Calculated properties

According to PBE, NaSmP2S6 [P21/c] has a mean atomic volume of 22.9 Å^3/atom. In the lab, NaSmP2S6 (P21/c) shows a volume of 21.80 Å³/atom (diffraction).